First-principles data

Nb₅Ru intermetallic in C2/m, #12 by r²SCAN -> density of states within about 0.4 eV of the Fermi energy 0.710 states/eV per atom
Ge4N4SO in Cm by r²SCAN -> electron band mass 0.29 m_e
strontium oxide SrO₄ in P2/m, #10 by SevenNet-0 (machine-learned potential) (remark: doubtful: it relaxed to a cell whose proportions differ from the given one's by over 8%) -> atomic volume 16.7 Å^3/atom
HgGeSe in Pmmn, #59 by r²SCAN (remark: doubtful: it relaxed to a cell whose proportions differ from the given one's by over 8%) -> computed bandgap 0.29 eV
Sr₂Y₂Cu₂SeSTe₄ in Amm2, #38 by r²SCAN -> electron band mass 0.47 m_e
CrSCl, sheet, two layers, turned 180°, Cl over Cr by HISS (remark: doubtful) -> IP 8.50 eV
TaNb3Co2Ni2 in Cm, 2 + 2 superlattice by GGA-PBEsol -> formation energy per atom -0.13 eV/atom
AlYAg2 in Fm-3m by HSE (remark: doubtful: it includes the strain energy of another functional's geometry) -> formation energy per atom -0.37 eV/atom
TaRhAu in I4mm by r²SCAN -> lattice constant a 3.367 Å, unit-cell parameter c 8.648 Å, density ρ 16.29 g/cm^3, average nearest-neighbor distance 2.710 Å, average distance from Au to its 10 nearest neighbors 2.827 Å
Sr2LiAgIn4Sn2 in Amm2, 1 + 1 superlattice by r²SCAN -> atomic volume 26.9 Å^3/atom
zirconium tantalum niobium nitride ZrTaNbN in P4mm, #99, (1+1) SL by r²SCAN -> density of states within about 0.4 eV of the Fermi energy 0.691 states/eV per atom
V₁₀PtRh intermetallic in Pmmm, #47, (1+1) SL by GGA-PBEsol -> atomic volume 13.0 Å^3/atom
zirconium nickel germanide ZrNiGe in Pnma, #62 by r²SCAN -> formation energy per atom -0.83 eV/atom
Pt₂Rh₂CuAl₃ intermetallic in Pmmm, #47, (3+3) SL by r²SCAN -> formation energy per atom -0.90 eV/atom
marcasite-type OsN₂ by PET-OMat-S (machine-learned potential) -> atomic volume 9.2 Å^3/atom
zinc cadmium tantalum nitride ZnCdTaN₃ in Cm, #8, (2+2) SL by r²SCAN -> orientationally averaged effective hole mass (harmonic average) 1.406 m_e
cubic inverse perovskite Ca₃GeO by r²SCAN -> computed bandgap 0.24 eV; vs experiment: Ca3GeO (Imma): optical gap = 0.8 eV (from a Tauc plot for a direct gap, at room temperature, by diffuse reflectance, on a pressed powder)
CuAl4 in C2/m by PET-OMAD-S (machine-learned potential) -> bulk modulus B 89 GPa
copper aluminum gallium oxide Cu₂AlGaO₄ in P3̄m1, #164, (1+1) SL by HSE -> electron band mass 0.54 m_e
ZrTiSe₂H₂Br₂ in R3m, #160, (1+1) SL by PBEsol+DMFT -> computed bandgap 1.14 eV
titanium tin oxide TiSnO₄ in Pca2₁, #29, (2+2) SL by GGA-PBEsol -> median energy of optical transitions 6.067 eV
Pb₃SnSe₂S₂ in Pmm2, #25, (1+1) SL by mBJ (remark: doubtful) -> orientationally averaged effective hole mass (harmonic average) 0.171 m_e
Zr₂SnPt intermetallic in Amm2, #38, (1+1) SL by GGA-PBEsol -> transverse wave speed c_T in a polycrystalline solid 2.119 km s⁻¹, Debye temperature from elastic constants 258.9 K
SnPbSb₂O₄ICl in Amm2, #38, (1+1) SL by MACE-MPA-0 (machine-learned potential) -> formation energy per atom -1.33 eV/atom
Ta₄CoNi intermetallic in Cmme, #67, (1+1) SL by r²SCAN -> average distance from Co to its 10 nearest neighbors 2.569 Å
CrFeIr₆ intermetallic in P4/mmm, #123, (1+1) SL by optPBE-vdW -> density of states within about 0.4 eV of the Fermi energy 0.985 states/eV per atom, spin polarization ratio near the Fermi energy 12.79 %, largest single-site spin moment (m_max) 2.758 μB, μ_orb of the most magnetic element 0.117 μB
ordered Mg₀.₅Cd₀.₅At₂ in I4̄, #82, (1+1) SL by r²SCAN+SOC -> formation energy per atom -0.63 eV/atom
MgSnSi₂O₆, 2D sheet, bilayer, parallel stacking, Sn over Mg by HSE06+D3 (remark: doubtful) -> IP 3.05 eV
LaAgIn₃ intermetallic in I4mm, #107 by PET-OMAD-S (machine-learned potential) -> formation energy per atom -0.36 eV/atom
Zn₂SnGeAs₄ in Pc, #7, (2+2) SL by GGA-PBEsol (remark: doubtful: a label or description may not fit the structure that was computed) -> atomic volume 23.8 Å^3/atom
ordered Zr₀.₅Ti₀.₅Te in P6̄m2, #187, (3+3) SL by PET-MAD-S 1.6 (machine-learned potential) -> atomic volume 22.9 Å^3/atom
Fe₂CoNi₄W intermetallic in P4/mmm, #123, (2+2) SL by PET-OMat-S (machine-learned potential) -> atomic volume 11.4 Å^3/atom